DFT results

orthorhombic IrPtGe₂ in Pmc2₁, +1.6% (001) biaxial strain, out-of-plane dimension fixed
functional: DFT-PBEsol
mean distance to the nearest neighbour: 2.482 Å
shortest distance from Ir to its first shell of neighbours: 2.480 Å
longest distance from Ir to its first shell of neighbours: 3.131 Å

trigonal SnW₂TaSe₃S₅ in P3m1
functional: PBE+D3(BJ)
density: 7.446 g/cm³
mean distance to the nearest neighbour: 2.505 Å
lattice constant a: 3.315 Å
lattice constant c: 24.95 Å
mean distance from the W site to its 6 nearest neighbours: 2.468 Å

TiNBr, sheet
functional: DFT-HSE06
calculated band gap: 1.6 eV

triclinic Ga₄PAsSb₂ in P1
functional: PET-OMat-S (machine-learned potential)
volume: 26 Å³ per atom

trigonal Mo₃TaN₄ in P-3m1
functional: DFT-PBE
density of states within about 0.2 eV of the Fermi level: 0.369 states/eV per atom

TaSi2C3 in P3m1
functional: PW91
density of states within about 0.4 eV of the Fermi level: 0.208 states/eV per atom

hexagonal-diamond Ge in P6₃/mmc, uniaxial [11-20] strain of +1%
functional: RPBE
volume: 25 Å³ per atom
measured: unstrained Ge (Fd-3m): volume = 22.63 Å³/atom (298 K, diffraction)

tetragonal SnSiO₄ in I4₁md
functional: r2SCAN0
calculated smallest direct gap: 5.558 eV

In2GaAlP4 in Pmm2
functional: PET-OMAD-S (machine-learned potential)
remark: without LO-TO splitting
highest zone-center phonon: 407 cm⁻¹

tetragonal Sn₂CaSrO₆ in P4/mmm
functional: DFT-r2SCAN
electron effective mass: 0.24 electron masses

orthorhombic AlYO₃, +2% axial strain along [001] at fixed cross-section
functional: DFT-PBEsol
hole mass (harmonic mean over directions): 0.980 m_e
energy relative to the unstrained cell: 4.283 meV/atom
uniaxial stress, positive in tension: 7.138 GPa

monoclinic MoW₃O₁₂ in Cm, uniaxial [100] strain of -1.2%
functional: DFT-PBEsol
volume: 14 Å³ per atom

trigonal VNb₄ZrN₆ in P3m1
functional: DFT-r2SCAN
density of states within about 0.4 eV of the Fermi level: 0.517 states/eV per atom

monoclinic Ga₇P₄As₂Sb in Cm
functional: DFT-PBE
remark: doubtful
hole mass (harmonic mean over directions): 0.165 m_e

rhombohedral GaInO₃ in R-3
functional: GW (G₀W₀@PBE)
calculated band gap: 3.1 eV
measured: GaInO3 (β-Ga2O3 type, C2/m): band gap = 3.3 eV (approximate)

PbFI, 2D sheet
functional: DFT-PBEsol
calculated smallest direct gap: 2.728 eV